DFT results

r2SCAN+rVV10 predicts that BiIrSSe₂ (Pnma) has an enthalpy of formation of -0.42 eV atom⁻¹.
r2SCAN+rVV10 predicts that NaTl2VSe4 (I-4) has a density ρ of 5.55 g cm⁻³, a ΔE vs. competing phases of 75 meV/atom and a cohesive energy of 3.40 eV atom⁻¹.
r²SCAN gives PPaS (I4/mmm) a density ρ of 8.37 g cm⁻³, a ΔE vs. competing phases of 15 meV/atom, a cohesive energy of 5.77 eV atom⁻¹ and a N(E_F) of 0.93 per eV per atom.
r2SCAN+rVV10 predicts that Ag₂AsS₄Sb (P1) has a volume of 21.6 Å³/atom.
r2SCAN+rVV10 predicts that I₂O₂Sr₂Zn (I4/mmm) has a modulus of rigidity of 23 GPa and an E-modulus of 58 GPa.
HSE gives KTl2ScF6 (Fm-3m) a calculated direct band gap of 6.02 eV, a density ρ of 5.33 g cm⁻³ and a ΔE vs. competing phases of 6 meV/atom.
Experiment gives LiNbO3 (R3c) a smallest direct gap of 4.12 eV (optical absorption). HSE predicts that ilmenite-type lithium niobate has a calculated direct band gap of 5.48 eV.
r²SCAN predicts that As₂Pd₂Se₃ (Pmn2₁) has an enthalpy of formation of -0.28 eV atom⁻¹.
HSE gives double perovskite F₆GaK₂Na a calculated direct band gap of 8.54 eV, a density ρ of 3.31 g cm⁻³ and a ΔE vs. competing phases of -35 meV/atom.
r2SCAN+rVV10 predicts that Cs2CuAuCl6 (I4/mmm) has a density ρ of 4.55 g cm⁻³, a ΔE vs. competing phases of -9 meV/atom and a cohesive energy of 3.15 eV atom⁻¹.
r²SCAN gives RbPdAuCl4 (P21/c) a volume of 28.6 Å³/atom.
r²SCAN gives EuMg2Ge2 (P4/mmm) an enthalpy of formation of -0.52 eV atom⁻¹.
r²SCAN gives Ge₂LuRu₂ (I4/mmm) a density ρ of 10.06 g cm⁻³, a ΔE vs. competing phases of -34 meV/atom, a cohesive energy of 5.57 eV atom⁻¹ and a N(E_F) of 0.43 per eV per atom.
GGA-PBE predicts that Cs₂MoN₄Ti (F4̄3m) has a density ρ of 4.69 g cm⁻³, a ΔE vs. competing phases of -19 meV/atom and a cohesive energy of 5.01 eV atom⁻¹.
HSE gives BeTe₅Zn₄ (I4̄) a calculated band gap of 2.72 eV.
GGA-PBE gives Cl₆MnRb₂ (P3̄m1) an enthalpy of formation of -1.45 eV atom⁻¹.
r²SCAN gives Au₃Ca₄Pd₂Pt₃ (C2/m) a volume of 19.5 Å³/atom.
r2SCAN+rVV10 predicts that Cs₂NbSe₄Tl (I4̄2m) has a net magnetization of 0.00 μ_B/atom.
r2SCAN+U, with Eu²⁺ and U = 5 eV gives Eu₂Sn (P6₃/mmc) a r2SCAN+U band gap including 4f electrons of 0.00 eV.
As measured, As2GeTe4 (R-3m) has a density of 6.26 g/cm³ (trigonal, X-ray density). r2SCAN+rVV10 predicts that As₂GeTe₄ (R3̄m) has a density ρ of 6.32 g cm⁻³, a ΔE vs. competing phases of 22 meV/atom and a cohesive energy of 2.89 eV atom⁻¹.
r²SCAN gives Ta₂Te₃ (C2/m) a density ρ of 8.94 g cm⁻³, a ΔE vs. competing phases of -31 meV/atom, a cohesive energy of 4.97 eV atom⁻¹ and a N(E_F) of 0.325 per eV per atom.
r²SCAN predicts that half-Heusler BiNiSm has a volume of 23.2 Å³/atom.
derived from G0W0 with the Bethe-Salpeter equation (from r2SCAN) gives H₄MgP₂ (I4̄m2) a calculated absolute deviation of the optical gap from 4.4 eV of 0.22 eV.
r2SCAN+rVV10 predicts that Cu₃O₄ (P2₁/c) has a density ρ of 6.09 g cm⁻³, a cohesive energy of 4.11 eV atom⁻¹ and a N(E_F) of 0.337 per eV per atom.